HSE06 hybrid DFT gives Mg3MoN4 (100) (C2/m) (film thickness 9.0 Å) a calculated E_gap of 3.46 eV.
BEEF-vdW predicts that MgLu2Ge2 (100) (P4/mbm) (film thickness 14.1 Å) has a D(E) averaged from about 0.2 eV below to about 0.2 eV above E_F of 0.355 states/eV per atom.
GAM predicts that AuSnInSe3 (110) (Cmcm) (film thickness 11.5 Å) has a calculated E_gap of 0.59 eV.
GGA-PBEsol gives Zn replacing Ni (Zn_{Ni}) in SrNiO3 (Pm-3m) (on 1 of 8 sublattice sites) (remark: doubtful) a D(E) averaged from about 0.4 eV below to about 0.4 eV above E_F of 1.024 states/eV per atom, a spin polarisation of the electronic states near the Fermi level of -38.24 %, a total spin moment m_s of the cell of 6.743 Bohr magnetons and a largest on-site spin moment of 0.358 Bohr magnetons.
TM predicts that InAl2N3 (100) (Imm2) (film thickness 9.6 Å) has an electron affinity χ of 3.99 eV.
WC gives a (0001)-oriented film of Fe2Co3 (approximately 8 Å thick, {111} in cubic notation, with palladium replacing the outermost cobalt) a D(E) averaged from about 0.2 eV below to about 0.2 eV above E_F of 0.795 states/eV per atom, a spin polarisation of the electronic states near the Fermi level of -73.19 % and a largest on-site spin moment of 2.832 Bohr magnetons.
r2SCAN meta-GGA gives Pb5MgTeSe3S2 (I4mm) an effective mass of electrons of 0.21 m_0.
GGA-PBEsol gives BaCuCrAs2 (I-4m2) a D(E) averaged from about 0.4 eV below to about 0.4 eV above E_F of 0.483 states/eV per atom, a spin polarisation of the electronic states near the Fermi level of 73.37 % and a largest on-site spin moment of 2.763 Bohr magnetons.
MS0 predicts that a (110)-oriented film of InGaAs2 (roughly 8 Å in thickness, outermost As sites occupied by Sb) has a calculated E_gap of 0.69 eV.
HSE06 hybrid DFT predicts that CsAlC2O6 (R-3) has a unit-cell edge length a of 4.731 Å and a c of 20.45 Å.
HSE06 hybrid DFT predicts that the (101) surface of Zr2NbSi2 (P4/mbm) (11.4 Å film) has a D(E) averaged from about 0.2 eV below to about 0.2 eV above E_F of 0.441 states/eV per atom.
GGA-PBEsol gives Mg4La2NiAu (110) (Amm2) (film thickness 9.7 Å) a D(E) averaged from about 0.2 eV below to about 0.2 eV above E_F of 0.776 states/eV per atom.
PET-OMat-S (machine-learned potential) predicts that Co3Ag3Cu2 (R3m) has a bulk modulus B of 127 GPa.
MGGAC predicts that HfZr3Au2 (110) (P4mm) (film thickness 4.6 Å) has an E_vac − E_F of 4.10 eV.
HSE06 hybrid DFT predicts that RbMgIrCl6 (11-20) (P312) (film thickness 9.4 Å) has an average nearest-neighbor distance of 2.416 Å, a separation of the film's two opposite outermost atomic planes of 9.143 Å and a shortest interatomic distance of 2.237 Å.
GGA-PBEsol gives the (11-20) surface of Hf3ZrN3 (R3m) (8.0 Å film) a D(E) averaged from about 0.2 eV below to about 0.2 eV above E_F of 0.540 states/eV per atom.
HSE06 hybrid DFT gives a neutral Ti-on-Pd antisite defect (Ti_{Pd}) (14-fold site) in Ti3Pd4 (R-3) (supercell of 28 atoms, under palladium-rich conditions) (remark: doubtful: it includes the strain energy of another functional's geometry) a formation enthalpy of 2.95 eV.
Experimentally, undoped CdGeP2 (I-42d) has a band gap of 1.8 eV. vdW-DF-C09 gives Pt replacing Cd (Pt_{Cd}) in chalcopyrite CdGeP2 (I-42d) (on 1 of 10 sublattice sites) a calculated widest DOS gap near the Fermi level E_F of 0.363 eV and a calculated HOMO-LUMO gap of 0.363 eV.
GGA-PBEsol predicts that SrY4Rh5 (P4/mmm) has a VRH shear modulus G of 32.63 GPa, a VRH Young's modulus of 88.44 GPa, a C11 of 138.2 GPa, a C12 of 84.88 GPa, a C13 of 81.57 GPa and a C33 of 142.6 GPa.
r2SCAN meta-GGA predicts that the neutral Ba vacancy (V_{Ba}) (next to 1 Ge and 3 Si) in Ba4SiGe (R-3m) (supercell of 24 atoms) has an average nearest-neighbor outward relaxation at the defect site of 0.136 Å and a largest host-atom relaxation distance of 0.319 Å.
r2SCAN meta-GGA predicts that Mo substituting for Si in diamond cubic Si (Fd-3m) (1 in 54) has a unit-cell edge length a of 5.456 Å, a doped-site bond distance d_avg, averaged over the 4 nearest neighbours of 2.447 Å and a per-atom volume change ΔV/V_0 of 0.589 %.
GGA-PBEsol gives Fe4CoSb4 (I4/m) a V/N of 17.2 Å³/atom.
r2SCAN meta-GGA gives a neutral Ru vacancy (site 2 of 3) in Sc4Ru3In (P4/mmm) (32-atom cell, from the pure elements) a formation enthalpy of 1.00 eV.
vdW-DF-C09 predicts that KNa2YBr3Cl3 (P1) (remark: doubtful) has a hole effective mass m_h* harmonically averaged over directions of 5.849 m_0.
GGA-PBEsol predicts that Mg4CdTe5 (R3m) (remark: without LO-TO splitting) has a top zone-centre optical mode of 277 1/cm.
r2SCAN meta-GGA predicts that Au2Cu2Al3InTe8 (C2) has an average nearest-neighbor distance around In (CN = 4) of 2.795 Å and an average nearest-neighbor distance around Al (CN = 4) of 2.652 Å.
HSE06 hybrid DFT gives Ba2Pt4InSn (10-10) (P-3m1) (film thickness 8.0 Å) an E_vac − E_F of 3.36 eV.
DFT-LDA predicts that Cl replacing Se (Cl_{Se}) in NaAlSe2 (I-42d) (on 1 of 16 sublattice sites) (remark: doubtful: the moment doesn't fit the electron count, so bands are partly filled on this k-mesh) has a total spin moment m_s of the cell of 0.749 Bohr magnetons and a largest on-site spin moment of 0.065 Bohr magnetons.
HSE06 hybrid DFT gives BiSbV2O8 (Pnc2) (remark: doubtful: the cell and its end members may not have kept one structure) an E_mix (ref. BiVO4 and SbVO4, both Pbcn) of -2.713 meV/atom.
r2SCAN meta-GGA predicts that U2N2Te (I4/mmm) has a D(E) averaged from about 0.2 eV below to about 0.2 eV above E_F of 0.672 states/eV per atom, a spin polarisation of the electronic states near the Fermi level of 100 % and a largest on-site spin moment of 1.958 Bohr magnetons.
r2SCAN+D3(BJ) predicts that the neutral Se vacancy (V_{Se}) (site 4 of 5) in TaSn4Se10 (P-3m1) (supercell of 45 atoms) has an average nearest-neighbor outward relaxation at the defect site of 0.037 Å.
Measurements on bulk GeS2 (phase not stated) find a band gap of 3.4 eV. HSE06 hybrid DFT predicts that GeS2 (010) (Fdd2) (film thickness 15.0 Å) has a calculated E_gap of 2.73 eV.